{"compound": "D022 Al3Nb", "space_group": "I4/mmm", "expt.": "a = 3.845, c = 8.601 Å (D0_22); Al3Nb (DO22, I4/mmm): density = 4.5 g/cm³ (approximate)", "method": "DFT-r2SCAN", "lattice constant a [Å]": 3.830, "lattice constant c [Å]": 8.568, "density [g/cm³]": 4.593, "mean distance to the nearest neighbour [Å]": 2.708, "mean distance from Al to its 12 nearest neighbours [Å]": 2.818}
{"compound": "LaAu2ZnGa2 intermetallic", "space_group": "P-3m1", "system": "(11-20) facet, t_film = 4.4 Å", "method": "r²SCAN+D3(BJ)-ATM", "work function [eV]": 4.21}
{"compound": "rubidium potassium niobium oxide (RbK2NbO4)", "space_group": "I-42m", "system": "(100) facet, t_film = 5.9 Å", "method": "DFT-PBEsol", "theoretical smallest direct gap [eV]": 3.281}
{"compound": "TaIrNiZn intermetallic", "space_group": "I-4m2", "system": "substitutional Fe impurity at the Ir site, substitution level 1/8", "method": "DFT-r2SCAN", "density of states within about 0.4 eV of the Fermi level [states/eV per atom]": 0.377}
{"compound": "Al2InP2Sb(11-20) surface", "space_group": "P3m1", "system": "t_film = 6.1 Å", "method": "DFT-HSE06", "theoretical band gap [eV]": 0.71}
{"compound": "thallium rhenium chloride (Tl2ReCl6)", "space_group": "Fm-3m", "system": "(111) facet, t_film = 16.9 Å", "method": "HISS", "remark": "not the ground state", "magnetic moment [μB per atom]": 0.33}
{"compound": "HfZr2 intermetallic", "space_group": "P-62m", "method": "DFT-r2SCAN", "density of states within about 0.4 eV of the Fermi level [states/eV per atom]": 0.962}
{"compound": "yttrium scandium oxide (YSc2O4)", "space_group": "Cmcm", "system": "neutral O-site vacancy (next to 4 Sc), 42 atoms per supercell, pure elements as reference", "method": "MACE-MPA-0 (machine-learned potential)", "formation energy [eV]": 6.48}
{"compound": "La2ScZn3Ga4 intermetallic", "space_group": "C222", "system": "substitutional Au impurity at the Zn site (4-fold site), substitution level 1/9", "method": "vdW-DF3-opt2", "remark": "doubtful: it includes the strain energy of another functional's geometry", "substitution energy [eV]": -0.76}
{"compound": "tetragonal SrTiO3", "space_group": "I4/mcm", "system": "W substituting for Sr, 1 in 8", "expt.": "undoped SrTiO3 (perovskite, I4/mcm): band gap = 3.26 eV (single crystal, 3 K, optical absorption)", "method": "DFT-HSE06", "remark": "doubtful: the moment doesn't fit the electron count, so bands are partly filled on this k-mesh", "theoretical widest gap near the Fermi level [eV]": 2.168, "theoretical gap between filled and empty levels [eV]": 0.000, "net spin moment of the cell [μB]": 3, "largest spin moment on one atom [μB]": 2.171}
{"compound": "CCo4Fe2Ge2", "space_group": "I4/mmm", "method": "DFT-PBEsol", "lowest optical phonon at the zone centre (negative if imaginary) [cm⁻¹]": 20.95}
{"compound": "gallium aluminum nitride (GaAl2N3)", "space_group": "Cc", "system": "(010) facet, t_film = 9.4 Å", "expt.": "GaAl2N3 (alloy, P63mc): band gap = 4.87 eV (film, optical transmittance and reflectance)", "method": "DFT-HSE06", "theoretical band gap [eV]": 3.62}
{"compound": "calcium bismuth arsenide (Ca2BiAs)", "space_group": "P4/mmm", "system": "(110) facet, t_film = 10.0 Å", "method": "r²SCAN+SOC", "surface energy [J/m²]": 0.53}
{"compound": "TiRu2Al intermetallic", "space_group": "P4/mmm", "system": "(110) facet, t_film = 6.4 Å", "method": "DFT (LDA)", "remark": "doubtful: it includes the strain energy of another functional's geometry", "surface energy [J/m²]": 2.80}
{"compound": "Pd5Au intermetallic", "space_group": "Cmmm", "system": "(100) facet, t_film = 7.8 Å", "method": "DFT-PBEsol", "density of states within about 0.2 eV of the Fermi level [states/eV per atom]": 1.851}
{"compound": "CdHgSe2Sn4Te4", "space_group": "C2", "method": "optB86b-vdW", "remark": "doubtful: it includes the strain energy of another functional's geometry", "energy of mixing from Sn2HgSeTe2 and Sn2CdSeTe2 in the Imm2 structure [meV/atom]": 2.581}
{"compound": "ZrMnPt2 intermetallic", "space_group": "I-4m2", "system": "(100) facet, t_film = 5.9 Å", "method": "DFT-PBEsol", "surface energy [J/m²]": 2.39}
{"compound": "antiperovskite Ca3NTl", "system": "substitutional Na impurity at the Ca site, substitution level 1/24", "method": "DFT-r2SCAN", "remark": "doubtful", "density of states within about 0.4 eV of the Fermi level [states/eV per atom]": 0.621}
{"compound": "Y2Cu6Al intermetallic", "space_group": "P-3m1", "system": "(11-20) facet, t_film = 10.7 Å", "method": "DFT-r2SCAN", "mean distance to the nearest neighbour [Å]": 2.530, "distance between the film's outermost nuclei [Å]": 10.21, "shortest distance between two atoms [Å]": 2.375}
{"compound": "In6Ga2TeSe7", "system": "neutral Te-on-Ga antisite (next to 1 In, 1 Se and 2 Te) in a sheet, 32-atom cell", "method": "DFT-PBEsol", "net spin moment of the cell [μB]": 1, "largest spin moment on one atom [μB]": 0.311}
{"compound": "hafnium tantalum niobium carbide (HfTa4Nb2C7)", "space_group": "C2/m", "system": "neutral C-site vacancy (next to 2 Nb and 4 Ta), 28 atoms per supercell, pure elements as reference", "method": "DFT-HSE06", "remark": "doubtful: it includes the strain energy of another functional's geometry", "formation energy [eV]": 0.55}
{"compound": "Au3Cu7Ga4 intermetallic", "space_group": "P-1", "system": "neutral Cu-site vacancy (next to 1 Au, 6 Cu and 4 Ga), 28 atoms per supercell", "method": "DFT-r2SCAN", "mean outward shift of the defect site's first shell of neighbours [Å]": -0.118, "largest shift of a host atom [Å]": 1.435}
{"compound": "CuAl8 intermetallic", "system": "(100) film, t_film ≈ 8 Å, surface ∥ parent {110}_cubic", "method": "DFT (LDA)", "theoretical band gap [eV]": 0.00}
{"compound": "Mg9InSn2", "space_group": "P4/mmm", "system": "neutral In-on-Sn antisite, 24-atom cell, from the pure elements", "method": "optB86b-vdW", "remark": "doubtful: it includes the strain energy of another functional's geometry", "formation energy [eV]": 0.30}